First-principles data

trigonal ordered Mo0.5W0.5N (P-3m1); r2SCAN meta-GGA; V/N 10.0 A^3/atom
tetragonal Ba2TiPbO6 (P4mm); DFT (PBE); V/N 15.1 A^3/atom
rhombohedral ordered Sc0.75Al0.25N (R-3m), under biaxial strain of +1.5% in the (10-10) plane; PET-MAD-S 1.6+D3(BJ) (machine-learned potential); V/N 10.6 A^3/atom
L12 TiCo3; EAM (force field); V/N 12.6 A^3/atom; vs measured: volume = 11.80 Å³/atom (diffraction)
monoclinic PtPdNi2Ge4 (Pm), under biaxial strain of +1% in the (001) plane; PET-OMat-S (machine-learned potential); V/N 15.4 A^3/atom
Cu2InGaSe4 (I-4); PET-OMAD-S+D3(BJ) (machine-learned potential); V/N 22.0 A^3/atom
monoclinic K2PNO6 (Pm); AM05; V/N 17.7 A^3/atom
chalcopyrite CuGaSe2 (I-42d), -1.2% biaxial strain in the (001) plane; MACE-MPA-0 (machine-learned potential); V/N 22.5 A^3/atom; vs measured: unstrained CuGaSe2 (I-42d): volume = 21.76 Å³/atom (293 K, diffraction)
Ag5CuSn2 (Pmm2), -1% uniaxial strain along [010]; PET-OMAD-S (machine-learned potential); V/N 17.4 A^3/atom
rhombohedral CdB2HfO6 (R-3), at p = 1.5 GPa; SevenNet-0 (machine-learned potential); V/N 11.0 A^3/atom
MnFePd3Ni3 (P-4m2), -0.5% biaxial strain in the (001) plane; DFT (PBEsol); V/N 12.5 A^3/atom
PbO (Pmn21); PBE+D3(BJ); V/N 18.9 A^3/atom; vs measured: PbO (P4/nmm): volume = 19.83 Å³/atom (295 K, diffraction)
orthorhombic FePtPdNi (Cmmm), under biaxial strain of +0.75% in the (001) plane; PET-OMat-S (machine-learned potential); V/N 13.8 A^3/atom
trigonal Si7C (P3m1), ε_[11-20] = +0.8%, uniaxial; GFN1-xTB (tight binding); V/N 19.3 A^3/atom
monoclinic Mo2CoS4 (C2/m), under biaxial strain of +1% in the (010) plane; PET-OMat-S (machine-learned potential); V/N 15.5 A^3/atom; vs measured: unstrained Mo2CoS4 (C2/m): volume = 15.82 Å³/atom (diffraction)
monoclinic TlAg3Se2 (C2/m), under biaxial strain of -0.8% in the (001) plane; PET-OMAD-S (machine-learned potential); V/N 22.4 A^3/atom